First-principles data

With PBEsol, we obtain for orthorhombic ordered Ta0.25Nb0.75N [Pmm2] (-0.5% (001) biaxial strain) a unit cell dimension a of 2.941 Å, a b-axis lattice constant of 5.490 Å, a lattice constant c of 5.135 Å, a density ρ of 10.33 g/cm³, a mean NN distance of 2.184 Å and a shortest bond length from Nb to its first coordination sphere of 2.183 Å.
With PET-OMat-S (machine-learned potential), we obtain for LiAgSnNi3O8 [R3m] a wavenumber of the lowest-lying optical phonon at the Brillouin zone centre (negative if imaginary) of -183.4 cm^-1.
Calculations on tetragonal HfGeZrTiO8 [I-4] (+1.6% (001) biaxial strain) with PET-MAD-S 1.6+D3(BJ) (machine-learned potential) yield an average volume per atom of 10.7 Å³/atom.
With PBEsol, we obtain for ZrGeO4 [Cmmm] (remark: without LO-TO splitting) a maximum zone-center phonon frequency (no LO-TO splitting) of 781 cm^-1. As measured, ZrGeO4 (I41/a) has a highest zone-centre phonon of 802 cm⁻¹ (powder, Raman spectroscopy).